We ran HSE06 hybrid DFT on cubic intermetallic LaPr$_{7}$Ni$_{8}$Bi$_{8}$ in F$\bar{4}$3m, cubic and found that its ρ$_{calc}$ is 9.31 g/cm³ and its energy above the lowest-energy combination of other phases is 2 meV/atom.

We ran PET-MAD, in a cluster expansion on structures that the potential relaxed and DFT didn't on chalcopyrite CuGaTe$_{2}$ in I$\bar{4}$2d, tetragonal (pair: Cu Ga) and found that its order–disorder temperature T$_{OD}$ from a cluster expansion (CE) of ML-potential energies is 1310 K, its temperature of complete disorder from a cluster expansion fitted to a machine-learned potential is 1390 K, its cluster-expansion antisite content at 1000 K based on a machine-learning force field is 0.2 % and its E$_{ord}$ (MLIP-CE) is 69 meV/atom.

In the lab, FeAlO3 (orthorhombic, Pna21) shows a saturation moment per atom of 0.08 μB (powder, approximate, spontaneous magnetization per Fe). We ran HSE06 hybrid DFT on rhombohedral iron aluminum oxide FeAlO$_{3}$ in R$\bar{3}$, rhombohedral and found that its largest local moment is 3.98 μB, its J$_{s}$ is 0.00 T and its energy gain of the FM state over the most stable alternative spin configuration is -10 meV per magnetic atom.

We ran r2SCAN meta-GGA on orthorhombic titanium tin oxide Ti$_{3}$Sn$_{2}$O$_{10}$ in Cmm2, orthorhombic and found that its electronic contribution to the dielectric constant from r2SCAN is 5.60.

We ran r2SCAN meta-GGA on monoclinic intermetallic SrLa$_{8}$Ir$_{5}$ in C2/m, monoclinic and found that its formation energy is -0.67 eV per atom.

We ran r2SCAN+rVV10 on orthorhombic As1 Cu1 Ge1 S1 in Pca2$_{1}$, orthorhombic and found that its ρ$_{calc}$ is 5.09 g/cm³, its energy above the lowest-energy combination of other phases is 21 meV/atom and its cohesive energy per atom is 3.82 eV per atom.

When Hf4RhCu in Cmmm is calculated with r2SCAN+rVV10, the formation energy is -0.39 eV per atom.

When HfWN2 in Pnma is calculated with r2SCAN meta-GGA, the formation energy is -1.15 eV per atom.

We ran r2SCAN meta-GGA on the (121) facet of orthorhombic yttrium chromium oxide YCrO$_{3}$ in Pnma, orthorhombic and found that its E$_{ads}$(H) on an anion is -0.57 eV.

When orthorhombic intermetallic La$_{2}$Pd$_{4}$Al$_{3}$ in Cmce, orthorhombic (pH: 7) is calculated with a Pourbaix diagram (r2SCAN, with tabulated energies of ions and oxides), the Pourbaix decomposition energy at pH 7 and 1.23 V is 4.50 eV per atom, the fraction of non-O, non-H atoms dissolved or released as gas at pH 7 and 1.23 V is 22 % and the volume of O-bearing solid corrosion products normalized to the volume of material consumed (pH 7, 1.23 V) is 1.4.

When the (201) surface of L10 CrPt in P4/mmm is calculated with r2SCAN meta-GGA, the surface formation energy is 2.31 J/m2.

When tetragonal N11 Si6 Y3 in P4bm, tetragonal is calculated with HSE06 hybrid DFT, the formation energy is -1.42 eV per atom.